Simulation summary

HSE06 run on Be2HgZnTeSe3 (space group No. 8) finished: computed minimum direct band gap = 1.480 eV
r2SCAN+D3(BJ) run on indium gallium selenide In5GaSe6 (space group No. 8) finished: computed minimum direct band gap = 0.849 eV
DD-RSH-CAM run on C18H4Cl4N4S4 (space group No. 2) finished: computed minimum direct band gap = 2.816 eV
HSE06 run on In4Al3P6As (space group No. 160) finished: computed minimum direct band gap = 1.917 eV
HSE06 run on delafossite InAgO2 (space group R-3m) finished: computed minimum direct band gap = 2.539 eV [expt.: smallest direct gap 3.0 eV (3-layer polytype, powder, diffuse reflectance)]
HSE06+D3(BJ) run on C6Cl2N2S4 (space group No. 14), under an applied pressure of 8 GPa finished: computed minimum direct band gap = 1.085 eV
HLE16 run on Cu2ZnSiS2Se2 (space group Fmm2), at 8 GPa finished: computed minimum direct band gap = 2.132 eV
PBEsol+D3(BJ) run on C2N4O4Te3 (space group No. 15), +1% axial strain in the [100] direction finished: computed minimum direct band gap = 0.798 eV
HSE06 run on Rb2GeBr2I2 (space group I4/mmm), +2% biaxial strain in the (001) plane, other dimensions held finished: computed minimum direct band gap = 1.909 eV, directionally averaged hole effective mass (harmonic mean) = 0.260 m₀, E_strain = 4.093 meV per atom, ⟨σ_∥⟩ (tension positive) = 0.779 GPa
mBJ run on cesium mercury thallium chloride CsHgTlCl6 (space group No. 149), uniaxial [11-20] strain of +3%, laterally clamped finished: computed minimum direct band gap = 3.201 eV
HSE06 run on CsBiSSe (space group R3m) finished: computed minimum direct band gap = 2.228 eV, directionally averaged hole effective mass (harmonic mean) = 0.750 m₀
HSE06+D3(BJ) run on C7H10O5 (space group No. 1), under an applied pressure of 1 GPa finished: computed minimum direct band gap = 6.633 eV
HSE06 run on YAlGaN3 (space group Imm2) finished: computed minimum direct band gap = 2.643 eV
HSE06+D3 run on C8H6N2O2S4 (space group No. 2) finished: computed minimum direct band gap = 2.049 eV
HSE06 run on roquesite (copper indium sulfide), under an applied pressure of 1.5 GPa finished: computed minimum direct band gap = 1.388 eV [expt.: CuInS2 (chalcopyrite, I-42d) at ambient pressure: band gap 1.53 eV]
PBEsol run on Cd2ZnWO6 (space group P21/c), +4.5% shear strain between [001] and [010] finished: computed minimum direct band gap = 2.318 eV
mBEEF run on Ga7P6Sb (space group No. 160) finished: computed minimum direct band gap = 0.239 eV
HLE17 run on SeOCl2 (space group No. 11) finished: computed minimum direct band gap = 3.582 eV
HSE06 run on Ag2SiSe3 (space group No. 9), under an applied pressure of 3 GPa finished: computed minimum direct band gap = 2.303 eV
TM run on monoclinic gallium(III) selenide finished: computed minimum direct band gap = 1.431 eV [expt.: band gap 1.98 eV (β, 300 K, electrical)]
BLYP run on scheelite-type CaMoO4 (space group I41/a), at 6 GPa finished: computed minimum direct band gap = 3.422 eV [expt.: CaMoO4 (tetragonal scheelite, I41/a) at ambient pressure: band gap 4.5 eV (single crystal, optical absorption)]
HSE06 run on lanthanum tantalum niobium oxide La2TaNbO8 (space group No. 3) finished: computed minimum direct band gap = 5.374 eV, directionally averaged hole effective mass (harmonic mean) = 1.777 m₀
HLE17 run on SiH4 (silane) (space group No. 217) finished: computed minimum direct band gap = 8.929 eV
HSE06 run on barium magnesium cadmium arsenide Ba2MgCdAs4 (space group No. 119), using the Ba2MgZnAs4 cell parameters finished: computed minimum direct band gap = 0.307 eV